DFT results

With PET-MAD-S 1.6 (machine-learned potential), we obtain for Cd1 Ge1 Li2 S4 in Fmm2 a mean atomic volume of 21.1 Å³ per atom. Experiment gives Cd1 Ge1 Li2 S4 (Pmn21) a volume of 21.10 Å³/atom (296 K, diffraction). Calculations on Al1 Ga3 N6 Sc2 in C2/m with DFT-r2SCAN yield a mean atomic volume of 9.9 Å³ per atom. Calculations on CsRbFeH4 in I-4m2 with MACE-MPA-0 (machine-learned potential) yield a mean atomic volume of 23.1 Å³ per atom. With PET-MAD-S 1.6 (machine-learned potential), we obtain for As1 H1 K1 in P1 a mean atomic volume of 27.6 Å³ per atom. Calculations on barium ruthenium trioxide (BaRuO3) in P63mc with DFT-r2SCAN yield a mean atomic volume of 14.5 Å³ per atom. In the lab, BaRuO3 (R-3m) shows a volume of 13.78 Å³/atom (diffraction). Calculations on Ba6 Cu1 Ni1 in P-31c with DFT-r2SCAN yield a mean atomic volume of 50.3 Å³ per atom. Calculations on Al1 As1 Ga2 N2 in Imm2 with DFT-PBEsol yield a mean atomic volume of 14.3 Å³ per atom. Calculations on C3 Mo2 V2 in C2/m with DFT-r2SCAN yield a mean atomic volume of 10.6 Å³ per atom.